{"compound": "Rb2NaSbI6", "space_group": "P4/mmm", "method": "MACE-MPA-0 (machine-learned potential)", "remark": "without LO-TO splitting", "highest phonon wavenumber at q = 0 (without LO–TO splitting) [cm^-1]": 164}
{"compound": "Pb3SiGe4", "space_group": "P-43m", "system": "same cell size and shape as Sn3SiGe4", "method": "PET-MAD-S 1.6 (machine-learned potential)", "G_VRH [GPa]": 21.85, "Young's modulus (Voigt–Reuss–Hill average) [GPa]": 59.43, "c11 [GPa]": 91.20, "c12 [GPa]": 60.65, "c44 [GPa]": 27.77}
{"compound": "K6Si2O7", "space_group": "P21/c", "system": "+1.6% uniaxial strain along [010]", "method": "DFT-LDA", "m_e* [m0]": 0.46}
{"compound": "CaCd2As2", "space_group": "P-3m1", "method": "DFT (PBE)", "wavenumber of the lowest-lying optical phonon at the Brillouin zone centre (negative if imaginary) [cm^-1]": 63.58}
{"compound": "HgMg3S3Se", "space_group": "P3m1", "method": "DFT (PBEsol)", "theoretical density [g/cc]": 3.858, "avg. NN distance r_NN [Å]": 2.478, "a-axis length [Å]": 4.110, "lattice constant c [Å]": 13.20, "avg. NN distance at the Mg site (4 neighbors) [Å]": 2.493}
{"compound": "zircon LuVO4", "system": "uniaxial strain ∥ [001]: +4.5%", "method": "DFT (r2SCAN)", "remark": "without LO-TO splitting", "highest phonon wavenumber at q = 0 (without LO–TO splitting) [cm^-1]": 911, "lab value": "unstrained LuVO4 (I41/amd): highest zone-centre phonon = 900 cm⁻¹ (single crystal, polarized micro-Raman spectroscopy)"}
{"compound": "GaAl3B4N8", "space_group": "Pmm2", "method": "PBE+D3(BJ)", "m_e* [m0]": 0.63}
{"compound": "Fe7CoNi6", "space_group": "P4/mmm", "system": "uniaxial strain ∥ [001]: +2.4%", "method": "DFT (PBEsol)", "⟨ε_⊥⟩ [%]": -0.864}
{"compound": "ScInN2", "space_group": "Pm", "method": "SCAN", "remark": "doubtful: it includes the strain energy of another functional's geometry", "formation energy [eV atom⁻¹]": -1.0}
{"compound": "Ga2Al2PAs3", "space_group": "P-4m2", "system": "-1% biaxial strain in the (001) plane", "method": "PET-OMAD-S (machine-learned potential)", "E_strain [meV/atom]": 1.457, "avg. in-plane stress (+ = tension) [GPa]": -1.065}
{"compound": "Ga2NP", "space_group": "P-6m2", "method": "PBE+rVV10L", "calculated E_g [eV]": 0.0}
{"compound": "InP", "system": "under biaxial strain of +1.2% in the (001) plane", "method": "r2SCAN0", "calculated E_g [eV]": 2.2, "lab value": "unstrained InP (F-43m): band gap = 1.35 eV (300 K)"}
{"compound": "Ta2Nb3C5", "space_group": "Immm", "system": "uniaxial strain ∥ [100]: +0.75%", "method": "DFT (PBEsol)", "average volume per atom [A^3/atom]": 11}
{"compound": "HfZr3O8", "space_group": "Pmmm", "system": "at 3 GPa", "method": "optB86b-vdW", "m_e* [m0]": 0.83}
{"compound": "InGaSb2", "space_group": "P3m1", "method": "DFT-LDA", "remark": "doubtful", "G_VRH [GPa]": 24.69, "Young's modulus (Voigt–Reuss–Hill average) [GPa]": 63.56, "c11 [GPa]": 83.68, "c12 [GPa]": 36.35, "c13 [GPa]": 26.17, "c33 [GPa]": 103.8}
{"compound": "W2Mo2SSe7", "space_group": "P3m1", "method": "MACE-MPA-0 (machine-learned potential)", "remark": "doubtful: it includes the strain energy of another functional's geometry", "formation energy [eV atom⁻¹]": -0.6}